DFT results

MnTe<sub>2</sub> in Cmcm
functional: r²SCAN+rVV10
average DOS within approximately ±0.4 eV of the Fermi level: 0.269 states/eV per atom
max. atomic spin moment m<sub>s</sub>: 3.656 μB
lab value: MnTe2 (Pa-3): ordered moment = 4.28 μB (for Mn, 4 K, neutron diffraction)

Ga<sub>2</sub>Nb<sub>3</sub>Ti in Cmmm, (1 0 0) surface, film thickness 10.7 Å
functional: PET-OMAD-S (machine-learned potential)
surface energy σ: 2.10 J/m2

Mn21Au2C6 in R3m, close pair
functional: DFT (r2SCAN)
remark: doubtful
average DOS within approximately ±0.4 eV of the Fermi level: 0.750 states/eV per atom
spin polarization near the Fermi level: 4.10 %
total spin magnetic moment of the cell: 12.86 μB
max. atomic spin moment m<sub>s</sub>: 3.052 μB

Bi<sub>6</sub>AuPt in C2/m, neutral Pt vacancy (V<sub>Pt</sub>), 32-site supercell, all Δμ = 0 relative to the elemental phases
functional: hybrid DFT (HSE06)
remark: doubtful: it includes the strain energy of another functional's geometry
formation energy: 1.32 eV